Simulation summary

When Gd2AuGa6Si4 (space group R-3m) is calculated with PBE+U, the lattice constant a is 4.275 Å and the lattice constant c is 50.64 Å.
We ran DFT (PBE) on Ba2Cr2Ir4Ge3 (space group Cmcm, orthorhombic) and found that its lattice constant a is 11.58 Å, its lattice constant b is 6.843 Å and its lattice constant c is 11.69 Å.
When Ir3AgCu4Al8 (space group Cm, monoclinic) (-1% biaxial strain in the (100) plane) is calculated with DFT (PBE), the lattice constant a is 17.39 Å, the lattice constant b is 4.175 Å, the lattice constant c is 7.206 Å, the density is 7.987 g/cm³, the mean distance to the nearest neighbour is 2.501 Å and the shortest distance from Al to its first shell of neighbours is 2.423 Å.
We ran DFT (PBEsol) on CdMnTe2 (space group Cm, monoclinic) (+2.4% uniaxial strain along [010]) and found that its lattice constant a is 7.605 Å, its lattice constant b is 4.626 Å, its lattice constant c is 7.641 Å, its density is 5.502 g/cm³, its mean distance to the nearest neighbour is 2.706 Å and its shortest distance from Mn to its first shell of neighbours is 2.676 Å.
We ran DFT (PBEsol) on NdFeO3 (space group Pm-3m) (at 20 GPa) (remark: not the ground state) and found that its lattice constant a is 3.663 Å, its density is 8.378 g/cm³, its mean distance to the nearest neighbour is 1.984 Å, its shortest distance from Nd to its first shell of neighbours is 2.590 Å, its longest distance from Nd to its first shell of neighbours is 2.590 Å and its change in volume is -8.040 %. When NdFeO3 (orthorhombic perovskite, Pnma) at ambient pressure is measured, the density is 6.97 g/cm³ (X-ray density).
We ran DFT (PBE) on InAlO3 (space group R3c, rhombohedral) (+4.5% biaxial strain in the (0001) plane) and found that its lattice constant a is 5.433 Å, its lattice constant c is 13.14 Å, its density is 5.630 g/cm³, its mean distance to the nearest neighbour is 2.002 Å, its shortest distance from O to its first shell of neighbours is 1.956 Å and its longest distance from O to its first shell of neighbours is 2.339 Å.
We ran DFT (PBE) on SrY2Si2 (space group P4mm, tetragonal) (+1% uniaxial strain along [001]) and found that its lattice constant a is 5.164 Å, its lattice constant c is 6.922 Å, its density is 2.893 g/cm³, its mean distance to the nearest neighbour is 2.869 Å, its shortest distance from Si to its first shell of neighbours is 2.781 Å and its longest distance from Si to its first shell of neighbours is 3.037 Å.
We ran DFT (PBE) on Ta2FeB2 (space group P4/mbm, tetragonal) and found that its lattice constant a is 5.884 Å and its lattice constant c is 3.272 Å. Experiment gives it a = 5.862, c = 3.276 Å (powder X-ray diffraction refinement).
When Al3GaN4 (space group P3m1, trigonal) (at 1.5 GPa) is calculated with DFT (PBE), the lattice constant a is 3.142 Å, the lattice constant c is 20.26 Å, the density is 3.962 g/cm³, the mean distance to the nearest neighbour is 1.909 Å, the shortest distance from Al to its first shell of neighbours is 1.904 Å and the longest distance from Al to its first shell of neighbours is 1.908 Å.
We ran PBE+D3(BJ) on WMoSeTe3 (space group Pm, monoclinic) (-1% biaxial strain in the (001) plane) and found that its lattice constant a is 6.093 Å, its lattice constant b is 3.396 Å, its lattice constant c is 13.50 Å, its density is 8.815 g/cm³, its mean distance to the nearest neighbour is 2.684 Å and its shortest distance from Mo to its first shell of neighbours is 2.613 Å.
We ran DFT (PBE) on alpha-PbO2-type ZnF2 and found that its lattice constant a is 4.760 Å, its lattice constant b is 5.786 Å, its lattice constant c is 5.247 Å, its density is 4.752 g/cm³ and its mean distance to the nearest neighbour is 2.035 Å. Experiment gives ZnF2 (tetragonal, P42/mnm) a density of 4.9 g/cm³.
When Sn4Ge9Si3 (space group P3m1, trigonal) (-1.5% uniaxial strain along [0001]) is calculated with DFT (PBEsol), the lattice constant a is 4.143 Å, the lattice constant c is 26.72 Å, the density is 5.071 g/cm³, the mean distance to the nearest neighbour is 2.476 Å, the shortest distance from Si to its first shell of neighbours is 2.387 Å and the longest distance from Si to its first shell of neighbours is 2.553 Å.